Task: estimate the r2SCAN result for the Sc-Ru-Ag-Ga compound Sc4RuAg2Ga in #166.
Answer: DOS near EF (about ±0.4 eV) 0.576 states/eV per atom

Task: estimate the SevenNet-l3i5 (machine-learned potential) result for CrHfN2 (chromium hafnium nitride) in #141.
Answer: atomic volume 10 A^3/atom

Task: estimate the r2SCAN result for anti-CdI2-type dititanium oxide in #164.
Answer: atomic volume 12 A^3/atom

Task: estimate the MN15-L result for YPd2SiP in #107.
Answer: DOS near EF (about ±0.4 eV) 0.344 states/eV per atom

Q: What does PBEsol+DMFT give for the Mo-Ir-Ga compound MoIr2Ga in #123?
A: The calculated band-gap energy is 0.0 eV.

Q: What does PBEsol+DMFT give for Ni2AlSi2 in P-3m1?
A: The highest long-lived on-site d-electron moment in the paramagnetic (PM) phase is 0.007 μB, the largest equal-time local magnetic moment of any d shell is 0.940 μB and the mass enhancement m*/m is 1.062.

Task: estimate the LDA result for Ti4GeBCP in P3m1 (1 + 1 superlattice) (remark: doubtful: it includes the strain energy of another functional's geometry).
Answer: heat of formation -0.8 eV/atom

Q: What does r²SCAN-L give for YSeS in #59 (2 + 2 superlattice)?
A: The hole effective mass (harmonic mean over directions) is 0.490 m_0 and the median of the optical transition energies is 5.114 eV.

Task: estimate the PBEsol+DMFT result for the Cr-Co-Cu-In compound CrCoCuIn in #129 (1 + 1 superlattice).
Answer: highest long-lived on-site d-electron moment in the paramagnetic (PM) phase 3.548 μB and largest equal-time local magnetic moment of any d shell 3.788 μB

Q: What does r2SCAN give for Co2SiGe in Pm (4 + 4 superlattice)?
A: The DOS near EF (about ±0.4 eV) is 0.540 states/eV per atom.

Q: What does LDA give for the Ag-Sn compound Ag5Sn in #65?
A: The heat of formation is 0.0 eV/atom.

Q: What does optB88-vdW give for D019 Ti3Sn?
A: The DOS near EF (about ±0.4 eV) is 1.255 states/eV per atom.

Task: estimate the PBEsol result for Ti2W2C3 (titanium tungsten carbide) in #12.
Answer: atomic volume 11 A^3/atom

Task: estimate the PET-MAD-S 1.6 (machine-learned potential) result for the Pd-Cd-Au compound PdCd4Au2 in #115.
Answer: atomic volume 20 A^3/atom

Task: estimate the r2SCAN result for D03-ordered triiron aluminide.
Answer: DOS near EF (about ±0.4 eV) 0.767 states/eV per atom, spin polarization around the Fermi energy -52.43 % and largest single-site spin moment (m_max) 2.482 μB
Measurements on it find an ordered moment of 1.46 μB (D03, for Fe, Fe1 site).

Task: estimate the HSE06 result for GaP in P42/mnm.
Answer: hole effective mass (harmonic mean over directions) 0.314 m_0
When GaP (F-43m) is measured, the hole mass is 0.5 m_e (mean value).

Task: estimate the PET-OMat-S (machine-learned potential) result for HfTiInGa in P4mm.
Answer: single-crystal elastic constant C44 71.98 GPa, highest Gamma-point phonon wavenumber of the calculated cell 234.2 cm^-1, ν_VRH 0.283, longitudinal acoustic velocity (polycrystalline average) 4.309 km/s, transverse sound velocity vt of the polycrystalline aggregate 2.372 km/s and Debye characteristic temperature from elastic data 295.8 K

Task: estimate the PBEsol result for ZrTiIr4Cu2 in P4/mmm (1 + 1 superlattice).
Answer: heat of formation -0.5 eV/atom

Task: estimate the PBEsol result for ZrPtCuIn in P42/mmc.
Answer: atomic volume 17 A^3/atom

Q: What does PET-OMat-S (machine-learned potential) give for Mn2C (manganese carbide) in #140?
A: The heat of formation is 0.1 eV/atom.

Task: estimate the LAK result for CaPtSi in P4/nmm.
Answer: DOS near EF (about ±0.4 eV) 0.528 states/eV per atom

Q: What does r2SCAN give for wurtzite zinc(II) oxide in #186?
A: The atomic volume is 12 A^3/atom.
Experiment gives it a volume of 11.90 Å³/atom (293 K, diffraction).

Q: What does SevenNet-0 (machine-learned potential) give for the Ca-Ru-Ni compound CaRu2Ni3 in #191?
A: The compression modulus is 131 GPa.

Q: What does HSE06 give for Sc3ZnN (scandium zinc nitride) in #221 (remark: doubtful: it includes the strain energy of another functional's geometry)?
A: The heat of formation is -1.1 eV/atom.